Computed values

| Formula | Symmetry | Method | Result | experimental value |
|---|---|---|---|---|
| C11b tungsten silicide | - | PBEsol | density of states N(E) averaged over approximately EF ± 0.2 eV 0.086 states/eV per atom; Hill shear modulus 199.0 GPa; E_Hill 464.7 GPa; ΔE (vs. P6222 phase) -66.06 meV per atom; Hill-averaged Poisson ratio 0.168; longitudinal sound velocity vl (polycrystalline) 7.093 km/s | shear modulus 204 GPa, Young's modulus 468 GPa, Poisson's ratio 0.14 |
| bcc elemental chromium | - | PBEsol | density of states N(E) averaged over approximately EF ± 0.2 eV 0.690 states/eV per atom; average Fermi velocity 5.445 10⁵ m/s; Hill shear modulus 134.7 GPa; E_Hill 349.0 GPa; C11 540.5 GPa; C12 157.4 GPa | shear modulus 115 GPa (handbook value), Young's modulus 290 GPa (wire), C11 348.4 GPa (bcc, 300 K), C12 67.8 GPa (single crystal, 293 K) |
| TaVCN | R3m, rhombohedral | PBE | density of states N(E) averaged over approximately EF ± 0.2 eV 0.416 states/eV per atom; average Fermi velocity 4.755 10⁵ m/s | - |
| δ-tungsten mononitride | P-6m2, hexagonal | PBEsol | density of states N(E) averaged over approximately EF ± 0.2 eV 0.494 states/eV per atom; average Fermi velocity 7.251 10⁵ m/s | - |
| BaSrPt2As2 | P-3m1, trigonal | PBEsol | density of states N(E) averaged over approximately EF ± 0.2 eV 0.655 states/eV per atom | - |
| Sr2Zr2Ir4Ga | C2/m, monoclinic | r2SCAN | density of states N(E) averaged over approximately EF ± 0.2 eV 0.548 states/eV per atom | - |
| Ru9Pt | P-6m2, hexagonal | SCAN | density of states N(E) averaged over approximately EF ± 0.2 eV 0.816 states/eV per atom | - |
| Pt6GeSi2 | P31m, trigonal | LAK | density of states N(E) averaged over approximately EF ± 0.2 eV 0.171 states/eV per atom | - |